DFT results

1. Fe2SrAs2 (101) surface (No. 139), 7.5 Å thick layer: LDA work function Φ 4.00 eV
2. Heusler InNi2Mn: r2SCAN calculated energy gap 0.00 eV
3. LiCuO2 (C2/m), (100) surface, 5.0 Å film: WC surface energy γ 0.44 J m-2
4. Cd5SSe4 (R3m): Stillinger-Weber (force field) elastic modulus C44 30.58 GPa
5. TaCu (R-3m), neutral Ta vacancy, 32-atom cell, Cu-rich: SevenNet-l3i5 (machine-learned potential) E_form 1.90 eV
6. Hg2SSe (No. 115), neutral Hg-site vacancy, vs. pure elements, 32 atoms/cell: PET-OMAD-S (machine-learned potential) E_form 2.06 eV
7. BiSbSe3 (No. 160), isolated sheet, 2 monolayers: rev-vdW-DF2 (remark: doubtful) E_vac − E_VBM 5.65 eV
8. Ni3Fe (I4/mmm), (100) surface, 7.0 Å film: PBEsol average DOS within approximately ±0.2 eV of the Fermi level 1.125 states/eV per atom, spin polarisation of the electronic states near the Fermi level -64.85 %, largest on-site spin moment 2.989 μB
9. chalcopyrite AgGaSe2 (I-42d), (110) surface, 4.2 Å film: HSE06 calculated energy gap 3.21 eV; vs experimental value: bulk AgGaSe2 (I-42d): band gap 1.7 eV (optical absorption edge)
10. PdFeSrGe2 (No. 119): PBEsol average DOS within approximately ±0.2 eV of the Fermi level 0.769 states/eV per atom, spin polarisation of the electronic states near the Fermi level -25.69 %, largest on-site spin moment 2.042 μB
11. BiIn (No. 129): PET-OMAD-S (machine-learned potential) enthalpy of formation -0.02 eV per atom
12. Al3Rh2Ir (No. 12): PET-OMat-S (machine-learned potential) bulk modulus B 201 GPa
13. InAgS2 (No. 43), neutral Ag-site vacancy, in-plane strain: -1% biaxial, plane: (110), cell size: 32 atoms, μi = μi(pure element): LDA (remark: doubtful: it includes the strain energy of another functional's geometry) E_form 1.10 eV
14. 1T-PtTe2, Br dopant on a Te site, site fraction 1/18: PBE (remark: doubtful: it includes the strain energy of another functional's geometry) substitutional energy 0.36 eV
15. ZnPbS2 (010) surface (No. 8), 7.5 Å thick layer: HSE06@PBE (remark: doubtful: the cells may differ in a second way, such as a distortion that only some of them made, so their differences needn't come from the stated change) electron affinity 2.97 eV
16. Ga4SeS2Te3 (No. 8): PBE+D3 (remark: doubtful: it includes the strain energy of another functional's geometry) formation energy referenced to the Cm phases of Ga4Se3Te3 and Ga4S3Te3 23.5 meV atom⁻¹
17. CrVAs2 (010) surface (No. 26), 6.2 Å thick layer: LDA average DOS within approximately ±0.2 eV of the Fermi level 0.903 states/eV per atom
18. rutile GeO2 (No. 136): PBE+D3(BJ) (remark: doubtful: it includes the strain energy of another functional's geometry) enthalpy of formation -1.70 eV per atom; vs experimental value: formation enthalpy -580.1 kJ/mol (298.15 K)
19. LiZn (Pm-3m), (110) surface, 6.4 Å film: PBE+D3 (remark: doubtful: it includes the strain energy of another functional's geometry) surface energy γ 1.11 J m-2
20. ZnCd2MgSO3 (No. 6): PBE average distance from O to its 2 nearest neighbors 2.042 Å, average distance from S to its 2 nearest neighbors 2.368 Å
21. FeMnSSe (No. 25): r2SCAN magnetization M 0.98 Bohr magnetons per atom
22. CaF2 (No. 139), neutral interstitial Cu atom, biaxial ε∥ = +1% on (001), 24 atoms/cell: PBE+D4 total spin magnetic moment of the cell 1 μB, largest on-site spin moment 0.755 μB
23. WSSe (No. 160), isolated sheet, 3 monolayers: HSE06 calculated energy gap 0.82 eV; vs experimental value: WSSe (R3m): optical gap 1.77 eV (film, 1 layer, 295 K, micro-photoluminescence peak)
24. SnSi7 (Cm): PBEsol density 3.034 g/cm³, mean nearest-neighbour (NN) spacing 2.377 Å, lattice parameter a 14.62 Å, unit-cell edge length b 3.918 Å, lattice constant c 6.791 Å, β angle of the conventional unit cell 117.5 °
25. zinc-blende InP (F-43m), (110) surface, 10.5 Å film: PBE+D3 (remark: doubtful: it includes the strain energy of another functional's geometry) surface energy γ 0.75 J m-2; vs experimental value: surface energy 0.86 J/m² ((110) face, fracture surface energy)
26. MoW3Si8 (No. 12), neutral interstitial H atom, vs. pure elements, 36 atoms/cell: RPBE (remark: doubtful: it includes the strain energy of another functional's geometry) E_form 1.68 eV
27. InGa2Al2N5 (Cm), C substituting for N (site 5 of 5), 20% C: optB88-vdW calculated largest energy gap near the Fermi level 0.895 eV, calculated energy gap between occupied and unoccupied states 0.000 eV
28. cinnabar-type HgTe (10-10) surface, 6.5 Å thick layer: PET-OMAD-S (machine-learned potential) surface energy γ 0.23 J m-2
29. AlTi5SiC3 (No. 160), neutral antisite Al on the Si sublattice, vs. pure elements, 40 atoms/cell: LDA (remark: doubtful: it includes the strain energy of another functional's geometry) E_form 0.41 eV
30. cubic BaF2, neutral F-site vacancy, simulation box of 24 atoms: PBE (remark: doubtful) total spin magnetic moment of the cell 1 μB
31. SnCu2Ag (No. 187): PBEsol enthalpy of formation 0.18 eV per atom
32. In5P2As3 (Imm2): PBE calculated energy gap between occupied and unoccupied states 0.000 eV